DFT results

r2SCAN gives tetragonal ordered Fe2Ge0.5Si0.5B (I4/mcm) an atomic volume of 10 Å3/atom.
r2SCAN+rVV10 gives orthorhombic CdMg2Te3 (Pnnm) an atomic volume of 34 Å3/atom.
r2SCANh gives Cd7AlP16 (P1) an atomic volume of 23 Å3/atom.
Experimentally, CuInSe2 (I-42d) has a volume of 24.30 Å³/atom (293 K, diffraction). r2SCAN+rVV10 gives chalcopyrite copper indium diselenide (I-42d) an atomic volume of 24 Å3/atom.
r2SCAN+rVV10 predicts that triclinic K5InC3N6 (P1) has an atomic volume of 18 Å3/atom.
optB86b-vdW gives Cu4Zn (I4/mmm) an atomic volume of 12 Å3/atom.
r2SCAN predicts that rhombohedral HfLi8O6 (R-3) has an atomic volume of 9 Å3/atom.
r2SCAN predicts that triclinic Hf2NiGd4O12 (P1) has an atomic volume of 13 Å3/atom.
r2SCAN+U predicts that monoclinic W2FeAgO8 (P2/c) has an atomic volume of 12 Å3/atom.
r2SCANh predicts that triclinic Sn8Zn7Cu15PbLiS32 (P1) has an atomic volume of 20 Å3/atom.
r2SCAN predicts that RaSiTeSe2 (Pnma) has an atomic volume of 31 Å3/atom.
r2SCAN predicts that Cd9In14GeS32 (C2/m) has an atomic volume of 23 Å3/atom.
Experiment gives ThGe (Fm-3m) a volume of 27.45 Å³/atom (diffraction). r2SCAN predicts that tetragonal ThGe (I41md) has an atomic volume of 28 Å3/atom.
r2SCAN+U+rVV10 gives tetragonal FeAs2O4 (P42/mbc) an atomic volume of 14 Å3/atom.
r2SCAN+rVV10 gives rhombohedral PaInO3 (R3m) an atomic volume of 16 Å3/atom.
r2SCAN gives rhombohedral Sn6Co3NiTe6 (R-3) an atomic volume of 24 Å3/atom.